Computed values

## MgO [Fm-3m], +3% biaxial strain in the (001) plane
DFT (PBEsol) results
remark: without LO-TO splitting
maximum zone-center phonon frequency (no LO-TO splitting): 457 cm^-1
measured: unstrained MgO (rocksalt, Fm-3m): highest zone-centre phonon 396.5 cm⁻¹ (single crystal, 295 K, infrared reflectance)

## KNaP2O6 [R3]
SevenNet-0 (machine-learned potential) results
remark: without LO-TO splitting
maximum zone-center phonon frequency (no LO-TO splitting): 853 cm^-1

## Ag5CdGe2 [Pmm2]
PET-OMAD-S (machine-learned potential) results
remark: without LO-TO splitting
maximum zone-center phonon frequency (no LO-TO splitting): 175 cm^-1

## chromium tantalate [Cmmm]
DFT (PBE) results
remark: without LO-TO splitting
maximum zone-center phonon frequency (no LO-TO splitting): 758 cm^-1

## YGa3 [Pm-3m], on the lattice of ScGa3
DFT-LDA results
remark: without LO-TO splitting
maximum zone-center phonon frequency (no LO-TO splitting): 263 cm^-1

## gold bismuth chloride (AuBiCl4) [Cmmm]
PET-MAD-S 1.6+D3(BJ) (machine-learned potential) results
remark: without LO-TO splitting
maximum zone-center phonon frequency (no LO-TO splitting): 286 cm^-1

## tungsten chromium oxide (W2CrO9) [P-3m1]
PET-OMAD-S (machine-learned potential) results
remark: without LO-TO splitting
maximum zone-center phonon frequency (no LO-TO splitting): 1009 cm^-1

## chromium disilicide [P6_422]
DFT (PBEsol) results
remark: without LO-TO splitting
maximum zone-center phonon frequency (no LO-TO splitting): 483 cm^-1
measured: highest zone-centre phonon 456 cm⁻¹ (the highest Raman-active mode, at 295 K, by Raman spectroscopy, on a single crystal)

## TiSiC2 [P3m1]
MACE-MPA-0 (machine-learned potential) results
remark: without LO-TO splitting
maximum zone-center phonon frequency (no LO-TO splitting): 682 cm^-1

## tin silicide (SnSi3) [R3m]
PET-OMAD-S (machine-learned potential) results
remark: without LO-TO splitting
maximum zone-center phonon frequency (no LO-TO splitting): 452 cm^-1

## potassium sodium chromium fluoride (KNaCr2F8) [Immm]
PET-OMat-S (machine-learned potential) results
remark: without LO-TO splitting
maximum zone-center phonon frequency (no LO-TO splitting): 573 cm^-1

## C [Fd-3m], +1% biaxial strain in the (110) plane
PBEsol+D3(BJ) results
remark: without LO-TO splitting
maximum zone-center phonon frequency (no LO-TO splitting): 1311 cm^-1
measured: unstrained C (diamond, Fd-3m): highest zone-centre phonon 1332 cm⁻¹ (single crystal, Raman)

## Ga4P2AsSb [P1], with the lattice vectors of In4P2AsSb
GFN1-xTB (tight binding) results
remark: without LO-TO splitting
maximum zone-center phonon frequency (no LO-TO splitting): 241 cm^-1

## zirconium chromium nitride (ZrCrN2) [P4/mmm]
PET-OMat-S (machine-learned potential) results
remark: without LO-TO splitting
maximum zone-center phonon frequency (no LO-TO splitting): 528 cm^-1

## cobalt diantimonide [Pa-3]
DFT (PBE) results
remark: without LO-TO splitting
maximum zone-center phonon frequency (no LO-TO splitting): 210 cm^-1

## MgCdS2 [R3m]
DFT (PBE) results
remark: without LO-TO splitting
maximum zone-center phonon frequency (no LO-TO splitting): 325 cm^-1

## intermetallic Al2Cu [P-3m1], (0001) in-plane biaxial strain of -1%
DFT (PBEsol) results
remark: without LO-TO splitting
maximum zone-center phonon frequency (no LO-TO splitting): 346 cm^-1

## L10 titanium aluminide
DFT (PBEsol) results
remark: without LO-TO splitting
maximum zone-center phonon frequency (no LO-TO splitting): 312 cm^-1

## CuTe2Cl, two-dimensional (2D) nanosheet
DFT (PBEsol) results
remark: without LO-TO splitting
maximum zone-center phonon frequency (no LO-TO splitting): 245 cm^-1

## intermetallic AuAgSn2 [P-6m2]
PET-OMat-S (machine-learned potential) results
remark: without LO-TO splitting
maximum zone-center phonon frequency (no LO-TO splitting): 163 cm^-1

## intermetallic Mn6IrPd [P-6m2]
MACE-MPA-0 (machine-learned potential) results
remark: without LO-TO splitting
maximum zone-center phonon frequency (no LO-TO splitting): 218 cm^-1

## SiGe [Pmma], +1% (001) biaxial strain, out-of-plane dimension fixed
GFN1-xTB (tight binding) results
remark: without LO-TO splitting
maximum zone-center phonon frequency (no LO-TO splitting): 415 cm^-1
measured: Si0.5Ge0.5 (diamond-type random alloy, Fd-3m): highest zone-centre phonon 490 cm⁻¹ (film, 300 K, Raman scattering)

## indium gallium aluminum oxide (InGa2AlO6) [R3]
MACE-MPA-0 (machine-learned potential) results
remark: without LO-TO splitting
maximum zone-center phonon frequency (no LO-TO splitting): 650 cm^-1

## MnI2, sheet, on the lattice of MgI2
DFT (PBE) results
remark: without LO-TO splitting
maximum zone-center phonon frequency (no LO-TO splitting): 188 cm^-1

## antimony(III) telluride [R-3m]
r²SCAN+rVV10 results
remark: without LO-TO splitting
maximum zone-center phonon frequency (no LO-TO splitting): 173 cm^-1
measured: highest zone-centre phonon 165 cm⁻¹ (rhombohedral, Raman spectroscopy)

## sodium oxide [Pn-3m]
DFT (PBEsol) results
remark: without LO-TO splitting
maximum zone-center phonon frequency (no LO-TO splitting): 432 cm^-1

## half-Heusler TaFeSb [F-43m]
DFT-LDA results
remark: without LO-TO splitting
maximum zone-center phonon frequency (no LO-TO splitting): 283 cm^-1

## gallium aluminum antimonide (GaAlSb2) [P3m1], (11-20) in-plane biaxial strain of +2%
vdW-DF results
remark: without LO-TO splitting
maximum zone-center phonon frequency (no LO-TO splitting): 286 cm^-1

## hexagonal magnesium diboride, ε = +4.5% along [1-100], all other strain components zero
r2SCAN meta-GGA results
remark: without LO-TO splitting
maximum zone-center phonon frequency (no LO-TO splitting): 694 cm^-1

## tantalum vanadium carbide (TaVC2) [P6_3mc]
DFT-LDA results
remark: without LO-TO splitting
maximum zone-center phonon frequency (no LO-TO splitting): 703 cm^-1

## hcp titanium
r2SCAN meta-GGA results
remark: without LO-TO splitting
maximum zone-center phonon frequency (no LO-TO splitting): 169 cm^-1

## thallium bismuth sulfide [R-3m], (0001) in-plane biaxial strain of +1.5%
DFT (PBE) results
remark: without LO-TO splitting
maximum zone-center phonon frequency (no LO-TO splitting): 226 cm^-1